First-principles data

Task: estimate the DFT (PBEsol) result for NaNbO3 (sodium niobate) (#99).
Answer: atomic volume 12.3 A^3/atom
Experimentally, NaNbO3 (Pbcm) has a volume of 11.88 Å³/atom (diffraction).

Q: What does DFT (PBEsol) give for Au3InSb2 (#139)?
A: The atomic volume is 22.5 A^3/atom.

Task: estimate the r2SCAN meta-GGA result for ordered Si0.5Ge0.5 (#4) (SL with (m, n) = (2, 2)).
Answer: atomic volume 19.5 A^3/atom

Q: What does EAM (force field) give for Ni2CuAl3 (Cmmm)?
A: The atomic volume is 13.5 A^3/atom.

Task: estimate the r2SCAN+rVV10 result for B3CoTi (#63).
Answer: atomic volume 8.1 A^3/atom

Task: estimate the r2SCAN meta-GGA result for AgGaPt2 (#123).
Answer: atomic volume 15.4 A^3/atom

Task: estimate the PET-OMat-S (machine-learned potential) result for AsS2Sc3 (#71).
Answer: atomic volume 18.8 A^3/atom

Task: estimate the SevenNet-l3i5 (machine-learned potential) result for cubic perovskite strontium germanate.
Answer: atomic volume 11.5 A^3/atom
Measurements on SrGeO3 (C2/c) find a volume of 15.91 Å³/atom (293 K, diffraction).

Q: What does PET-OMat-S (machine-learned potential) give for Cr8InGa (P4/m) (1 + 1 superlattice) (remark: not the ground state)?
A: The atomic volume is 12.7 A^3/atom.

Q: What does DFT (PBEsol) give for IrMoPt5W (#8) (SL with (m, n) = (2, 2))?
A: The atomic volume is 14.9 A^3/atom.

Q: What does HSE06 hybrid DFT give for ordered Hf0.5Zr0.5O2 (#4) (SL with (m, n) = (2, 2))?
A: The atomic volume is 11.2 A^3/atom.

Task: estimate the HSE06 hybrid DFT result for AsGa2In2P2Sb (#5) (SL with (m, n) = (1, 1)).
Answer: atomic volume 25.4 A^3/atom